First-principles data

1. ZrW₂Mo₃N₆ (#149): PBEsol+DMFT largest local d moment surviving at long times in the paramagnet 0.127 μB, maximum equal-time d-shell moment 1.661 μB, ratio of the quasiparticle effective mass to the band mass 1.069
2. SrCuAs(112̄0) (#187), slab thickness = 10.4 Å: DFT-LDA WF 3.58 eV
3. NaTl₂AlF₆(110) (#225), slab thickness = 5.9 Å: HSE06 hybrid DFT theoretical band-gap energy 5.44 eV
4. Mg₂ZnBN₃ (#194): r2SCAN meta-GGA lattice parameter along the a axis 3.444 Å, c lattice constant 16.48 Å
5. SrSn2Te3 (P-3m1), (11-20) surface, 6.8 Å film: HSE06 hybrid DFT theoretical min. direct gap 0.711 eV
6. VRh3 (Pm-3m), La substituting for V, 1 in 8: HSE06 hybrid DFT substitutional energy 0.87 eV
7. SiSe₂ (#122): DFT (PBEsol) bulk modulus K 23 GPa
8. Y₃PTe₂(101̄0) (#164), slab thickness = 7.1 Å: r2SCAN meta-GGA WF 3.55 eV
9. MgRh₆SiAs₃ (#187): PET-OMAD-S (machine-learned potential) C44 56.31 GPa, Poisson's ratio (Voigt–Reuss–Hill average) 0.353
10. InGa₂AlAs₄ (#38), neutral Ga vacancy, supercell size: 64 atoms: r2SCAN meta-GGA mean outward NN displacement Δr around the defect -0.194 Å, largest displacement of a host atom 0.426 Å
11. In6P2As3Sb (P1), neutral Sb-on-As antisite (site 2 of 3), 24-atom cell, from the pure elements: HSE06 hybrid DFT E_f 0.50 eV
12. Pb₂CdSSe₂(100) (#44), slab thickness = 10.3 Å: HSE12s (remark: doubtful) WF 4.49 eV
13. Sr₂TiO₃F₂(100) (#129), slab thickness = 5.6 Å: DFT (PBEsol) surface formation energy 0.78 J/m^2
14. wurtzite-stannite MgCu₂SiS₄: r2SCAN meta-GGA lattice parameter along the a axis 7.527 Å, b-axis lattice constant 6.402 Å, c lattice constant 6.164 Å [experimental value: a = 7.563, b = 6.448, c = 6.179 Å (single crystal, single-crystal X-ray diffraction, on the paper's own axes)]
15. PtSbSe (#156): r2SCAN meta-GGA lattice parameter along the a axis 3.912 Å, c lattice constant 4.990 Å, ρ 9.936 g/cm^3, mean NN distance 2.621 Å, minimum nearest-neighbour distance 2.614 Å
16. Fe₃PdNi₆(010) (#11), slab thickness = 8.1 Å: HSE06 hybrid DFT (remark: doubtful) WF 4.63 eV